First-principles data

We ran r2SCAN on NiPtAg2Cu4 (space group P4/mmm) and found that its calculated band gap is 0.00 eV.

We ran PBE on SnO<sub>2</sub> (space group P3<sub>1</sub>21, no. 152) and found that its average volume per atom is 18.4 Å^3/atom. As measured, SnO2 (P42/mnm) has a volume of 11.91 Å³/atom (diffraction).

We ran PBE on NiLiMnFe (space group Pmmm, no. 47) and found that its density ρ is 6.017 g/cm³, its average nearest-neighbor distance ⟨d<sub>NN</sub>⟩ is 2.500 Å, its length of lattice vector a is 3.036 Å, its length of lattice vector b is 3.974 Å, its c is 4.035 Å and its average of the 12 shortest interatomic distances from the Li site is 2.619 Å.

We ran PET-OMAD-S (machine-learned potential) on PbSiGe2 (space group R3m) and found that its bulk modulus B is 53 GPa.

We ran LDA on AlScYN<sub>3</sub> (space group P3m1, no. 156) (remark: doubtful: the gap is so narrow that the bands may be inverted) and found that its effective mass of electrons is 0.27 m_0.

When CdSiO<sub>3</sub> (space group Cm, no. 8) (at the lattice parameters of ZnSiO<sub>3</sub>) is calculated with PBE, the effective mass of electrons is 0.29 m_0.

We ran PBE+U on FeCsSe<sub>2</sub>O<sub>8</sub> (space group P321, no. 150) and found that its length of lattice vector a is 5.475 Å and its c is 8.836 Å.

When Mn<sub>3</sub>Ge (space group Pm-3m, no. 221) is calculated with PET-OMat-S (machine-learned potential), the average volume per atom is 12.2 Å^3/atom.

We ran PET-OMAD-S (machine-learned potential) on Ni<sub>12</sub>Lu<sub>2</sub>P<sub>7</sub> (space group P-6, no. 174) (biaxial ε<sub>∥</sub> = +3%, (0001) plane) and found that its strain energy is 16.08 meV atom⁻¹ and its half-trace of the in-plane stress tensor (compression negative) is 6.757 GPa.

When RhSr<sub>2</sub>O<sub>4</sub> (space group I4/mmm, no. 139) is calculated with PBEsol, the net magnetization is 0.13 μB/atom.

When Al<sub>2</sub>CrMn (space group Fm-3m, no. 225) (at the lattice parameters of MnCrGa<sub>2</sub>) is calculated with LDA, the density of states within about 0.2 eV of the Fermi energy is 0.721 states/eV per atom, the mean Fermi speed is 3.224 10⁵ m/s, the spin polarization ratio near the Fermi energy is -44.14 % and the maximum atom-resolved spin moment is 2.137 μ_B.

We ran PBE on an ultrathin sheet of MoWSe<sub>4</sub> and found that its EA is 3.62 eV.

We ran PBEsol on TiTaN<sub>2</sub> (space group Imm2, no. 44) (remark: doubtful: it includes the strain energy of another functional's geometry) and found that its ΔE<sub>f</sub> is -1.44 eV/atom.

When LiTi3Se6 (space group P-3m1) (+1.2% biaxial strain in the (0001) plane) is calculated with PBE+D3(BJ), the strain perpendicular to the (0001) plane is -0.602 %.

When monoclinic NaOH (space group P21/m) (+2% biaxial strain in the (001) plane) is calculated with PBEsol, the wavenumber of the lowest-lying optical phonon at the Brillouin zone centre (negative if imaginary) is -384.6 cm-1, the average high-frequency dielectric constant is 2.438 and the static refractive index n(0) averaged over directions is 1.561. Experiment gives unstrained NaOH (orthorhombic, Cmcm) a refractive index of 1.472 (at 589 nm, greatest principal value).

When Cu<sub>4</sub>Au<sub>3</sub> (space group Imm2, no. 44) (biaxial ε<sub>∥</sub> = +2%, (001) plane) is calculated with PBEsol (remark: doubtful), the strain perpendicular to the (001) plane is -2.732 %.